[revPBE] orthorhombic calcium manganese oxide (remark: not the ground state): largest atomic spin magnetic moment = 2.764 Bohr magnetons; vs observed: ordered moment 2.6 μB (perovskite, for Mn, neutron diffraction)
[optB88-vdW] ordered Sc0.5In0.5N (space group #166), under uniaxial strain of +3% in the [0001] direction, other dimensions fixed: conduction-band effective mass = 0.21 m0
[LDA] Na2Hg2CTe (space group P-6m2), on the lattice of Na2Hg2CSe: average nearest-neighbor distance = 2.627 Å, average of the 3 shortest interatomic distances from the Te site = 2.489 Å
[PBE0@PBE] ordered Ga0.75Al0.25N (space group #156), uniaxially strained by -1.6% along [0001]: computed lowest direct bandgap = 4.417 eV; vs observed: Ga0.75Al0.25N (alloy, P63mc): band gap 3.95 eV (film, 106 nm, 300 K, spectroscopic ellipsometry)
[PBE+D3(BJ)] Al3B5N8 (space group #156): density of states within about 0.4 eV of the Fermi energy = 0.169 states/eV per atom
[PBE] N2NbTi2 (space group #160): atomic volume = 11.7 A^3/atom
[PET-OMat-S (machine-learned potential)] NiAs-type scandium monotelluride, (0001)-plane biaxial strain: +3%: atomic volume = 26.7 A^3/atom
[PBEsol] AlCoGaPd (space group #99): density of states within about 0.2 eV of the Fermi energy = 0.460 states/eV per atom, mean Fermi velocity ⟨vF⟩ = 5.220 10⁵ m/s, spin polarisation near the Fermi level = 11.66 %, largest atomic spin magnetic moment = 0.483 Bohr magnetons
[MACE-MPA-0 (machine-learned potential)] Al5Cr (space group #182): B0 = 86 GPa
[PBE] SrTiO3 (space group Amm2), +3% uniaxial strain along [001], other dimensions held (remark: without LO-TO splitting): top zone-centre optical mode = 571 cm-1; vs observed: unstrained SrTiO3 (cubic perovskite, Pm-3m): highest zone-centre phonon 546.1 cm⁻¹ (single crystal, 300 K, FTIR reflectivity)
[GFN1-xTB (tight binding)] Si5C3 (space group R3m), at 2 GPa (remark: doubtful: it relaxed to a cell whose proportions differ from the given one's by over 8%): density of states within about 0.2 eV of the Fermi energy = 0.307 states/eV per atom
[PBEsol] PbSSeZn (space group #123): density ρ = 7.137 g/cc, average nearest-neighbor distance = 2.789 Å, a = 3.944 Å, lattice parameter c = 5.736 Å, average of the 6 shortest interatomic distances from the Zn site = 2.816 Å
[rev-vdW-DF2] MoSSe3W (space group #156), uniaxially strained by -3% along [0001]: atomic volume = 19.3 A^3/atom
[PBE+D3(BJ)] ordered Mg0.6Zn0.4S (space group #139): computed energy gap = 0.66 eV
[PBE+U] La3Fe5SiO14 (space group P3): atomic volume = 13.3 A^3/atom
[PET-OMAD-S (machine-learned potential)] SnGe (space group I-4m2): atomic volume = 22.5 A^3/atom
[PBEsol] O5SbTa (space group #107): atomic volume = 18.5 A^3/atom
[LDA] B2CrW (space group #38), (100)-plane biaxial strain: +2.4%: computed energy gap = 0.00 eV
[PBE+D3(BJ)] C16 Al2Cu, at 9 GPa: density of states within about 0.2 eV of the Fermi energy = 0.314 states/eV per atom
[rev-vdW-DF2] Ge2SiC (space group P3m1): atomic volume = 16.6 A^3/atom
[PBE+D3(BJ)] HfPtVTe6 (space group P3m1): E_f = -0.48 eV/atom
[TPSS] ordered MnS0.5Se0.5 (space group #21): conduction-band effective mass = 1.09 m0
[r²SCAN] KAlHf2O6 (space group P4/mmm): E_f = -2.71 eV/atom
[PBE+D4] Br3CsTl (space group #221), uniaxially strained by -3% along [110]: density of states within about 0.2 eV of the Fermi energy = 0.229 states/eV per atom, E_strain = 2.039 meV/atom, uniaxial normal stress (compression negative) = -0.564 GPa